Simulation summary

tetragonal Hf4GaGe [I422, No. 97]; PBEsol; average volume per atom 19 Å3/atom
rocksalt InSe [Fm-3m, No. 225], under biaxial strain of +2.25% in the (001) plane; r2SCAN (remark: doubtful: the k-mesh, or the interpolation on it, may be too coarse); average volume per atom 26 Å3/atom
orthorhombic V5Pt [Cmmm, No. 65]; vdW-DF3-opt1; average volume per atom 13 Å3/atom
CsRbH2 [R3m]; MACE-MPA-0 (machine-learned potential); average volume per atom 29 Å3/atom
rhombohedral HfSH2 [R3m, No. 160]; HISS; average volume per atom 11 Å3/atom
triclinic ordered AlTeBr0.25Cl0.25I0.5 [P1, No. 1]; HSE06+D3(BJ); average volume per atom 33 Å3/atom
trigonal TiPt2S2Se4 [P3m1, No. 156], under biaxial strain of -1.5% in the (0001) plane; HSE06+D3(BJ); average volume per atom 19 Å3/atom
orthorhombic ordered YHf0.5Ti1.5Ir2 [C222, No. 21]; PET-OMAD-S (machine-learned potential); average volume per atom 19 Å3/atom
orthorhombic Ni5Ge [Cmmm, No. 65]; PBEsol; average volume per atom 11 Å3/atom
chalcopyrite AgInS2 [I-42d, No. 122], ε_[100] = +2%, uniaxial; r2SCAN; average volume per atom 25 Å3/atom [experiment: unstrained AgInS2 (I-42d): volume 24.16 Å³/atom (diffraction)]
In3GaSb4 [P-4m2]; PBEsol; average volume per atom 33 Å3/atom
rhombohedral Sr2PtRh3 [R-3m, No. 166]; MACE-MPA-0 (machine-learned potential); average volume per atom 20 Å3/atom